Calculated properties

YAlO3 (R-3), at 2 GPa by revPBE => volume 11.6 Å³/atom; vs experiment: YAlO3 (P63/mmc) at ambient pressure: volume 12.34 Å³/atom (diffraction)
GdRh (Pm-3m), at 4 GPa by DFT (LDA) => net moment 3.51 μB/atom; vs experiment: GdRh (phase not stated) at ambient pressure: saturation moment per atom 3.3 μB (4.2 K)
SnLi8O6 (No. 185) by DFT (LDA) => elastic Debye temperature 596.4 K
In5SbAs4 (No. 119) by vdW-DF (remark: without LO-TO splitting) => top optical phonon 200 cm-1
β′-RuTa, (001)-plane biaxial strain: +2%, cell clamped out of plane by DFT-PBE => density of states within about 0.2 eV of the Fermi level 1.077 states/eV per atom, mean Fermi velocity 4.442 10⁵ m/s, energy relative to the unstrained cell 22.07 meV/atom, mean in-plane stress, positive in tension 10.43 GPa
NaOH (No. 160), +0.75% shear deformation between [0001] and [11-20] by AM05 (remark: doubtful) => hole mass (harmonic mean over directions) 1.384 m_e
Al5PSb4 (No. 160) by DFT-PBE (remark: doubtful: the gap is so narrow that the bands may be inverted) => mean electron mass 0.12 m_e
PtSSe, nanosheet, at the lattice parameters of SnSSe by DFT (LDA) (remark: doubtful) => electron affinity 5.15 eV
InS (No. 187) by PBE+D3(BJ) (remark: without LO-TO splitting) => top optical phonon 288 cm-1; vs experiment: InS (Pnnm): highest zone-centre phonon 317.6 cm⁻¹ (single crystal, 300 K, Raman scattering)
VGe3 (No. 223), under uniaxial strain of +1.6% in the [111] direction by DFT-PBEsol => net moment 0.39 μB/atom
Ga2AsSb (No. 26), under uniaxial strain of +2% in the [100] direction, other dimensions fixed by DFT-PBE => mean distance to the nearest neighbour 2.560 Å, shortest distance from As to its first shell of neighbours 2.503 Å, longest distance from As to its first shell of neighbours 2.558 Å
GaAlSb2 (P3m1) by PBE+D3 => volume 29.7 Å³/atom